CsVMo2O8, (10-10) film, about 15 Å thick, with W for the outermost Mo by DFT (PBEsol) -> E_vac − E_F 4.63 eV
BaBiO3 (R3), Se substituting for Bi (site 2 of 2), 1 in 8 by HSE06 hybrid DFT (remark: doubtful: two programs disagree under PBEsol) -> calculated HOMO-LUMO energy gap ΔE_HL 1.088 eV, total spin magnetic moment of the cell 1 μ_B
Pt10In5Ga (P2/m) by HSE06 hybrid DFT -> volume per atom 16.5 Å3/atom
Sn3SbBi3 (P-1), neutral Sn vacancy (site 2 of 3), 28-atom cell, from the pure elements by PET-OMAD-S (machine-learned potential) -> ΔE_f 0.66 eV
Rh5CuAl6 (001) surface (Immm), 6.4 Å thick by vdW-DF3-opt1 -> calculated E_g 0.00 eV
MgGeO3 (P21/m) by MACE-MPA-0+D3(BJ) (machine-learned potential) -> volume per atom 12.3 Å3/atom; vs lab value: MgGeO3 (C2/c): volume 10.88 Å³/atom (293 K, diffraction)
In3Ga3N4As2 (Cm), neutral Ga antisite on the In site (next to 1 N), supercell of 36 atoms by r2SCAN+D4 -> N(E) within ~0.4 eV of E_F 0.062 states/eV per atom
Ca3Cu4Si2 (C2/m) by SG4 -> N(E) within ~0.2 eV of E_F 0.420 states/eV per atom
BaBi2As (C2/m) by GAM (remark: doubtful: it includes the strain energy of another functional's geometry) -> E_mix (ref. BaAs3 and BaBi3, both C2/m) 71.90 meV/atom
Cu3PS2Se2 (Pmn21), Bi replacing Se (site 1 of 2), 1 of 8 replaced by ωB97X (remark: doubtful: the run may have ended in a false, metastable or unconverged electronic or spin state) -> calculated largest energy gap near the Fermi level 1.188 eV, calculated HOMO-LUMO energy gap ΔE_HL 0.000 eV, total spin magnetic moment of the cell 0.250 μ_B, maximum site-projected spin moment 0.097 μ_B
MoPt3Cu2 (P4/mmm) by EAM (force field) -> volume per atom 13.8 Å3/atom
HfPd8Al2 (Immm), neutral Hf interstitial, 33-site supercell, all Δμ = 0 relative to the elemental phases by HSE06 hybrid DFT (remark: doubtful: it includes the strain energy of another functional's geometry) -> ΔE_f -1.53 eV
MnSnF6 (P-1), Mg substituting for Mn, 1 in 4 by LDA+U -> calculated largest energy gap near the Fermi level 2.607 eV, calculated HOMO-LUMO energy gap ΔE_HL 2.607 eV
LiMnIrO6 (11-20) surface (P312), 5.0 Å thick by DFT (PBEsol) -> magnetic moment 0.11 Bohr magnetons per atom
LiZrCu2Au2 (Imm2) by rSCAN -> calculated E_g 0.00 eV
InGa4As2Sb3 (R3m) by DFT (PBEsol) -> C33 110.9 GPa, C44 27.73 GPa, isotropic Poisson ratio (VRH) 0.263, Vickers hardness H_V from an empirical formula 4.675 GPa, polycrystalline P-wave velocity 4.172 km/s, S-wave velocity of the polycrystalline material 2.366 km/s
CaScSe2 (11-20) surface (R-3m), 5.9 Å thick by PET-MAD-S 1.6 (machine-learned potential) -> surface energy per unit area 0.89 J m-2
Sc2NbSi2 (P4/mbm), (100) surface, 13.7 Å film by SevenNet-l3i5 (machine-learned potential) -> surface energy per unit area 1.96 J m-2
CaCo2Sn2 (100) surface (I4/mmm), 4.2 Å thick by r2SCAN meta-GGA -> N(E) within ~0.2 eV of E_F 0.723 states/eV per atom, degree of spin polarisation around E_F -15.40 %, maximum site-projected spin moment 1.808 μ_B
TiTaMo2 (110) surface (P4mm), 11.1 Å thick by HISS -> N(E) within ~0.2 eV of E_F 0.644 states/eV per atom
CuInW2O8 (P2), neutral W vacancy (site 2 of 2), supercell of 24 atoms by MS1 -> total spin magnetic moment of the cell 4 μ_B, maximum site-projected spin moment 0.918 μ_B
Pd3NiGe4 (Pm), neutral Pd vacancy (site 2 of 3), supercell of 32 atoms by r2SCAN meta-GGA -> N(E) within ~0.4 eV of E_F 0.295 states/eV per atom
Hf2TiSiC4 (11-20) surface (P3m1), 5.1 Å thick by r2SCAN meta-GGA -> calculated E_g 0.52 eV
La2NiGa6 (110) surface (Fm-3m), 12.5 Å thick by r2SCAN meta-GGA -> mean nearest-neighbor separation 2.613 Å, slab thickness between the outermost nuclei 11.91 Å, shortest interatomic distance 2.314 Å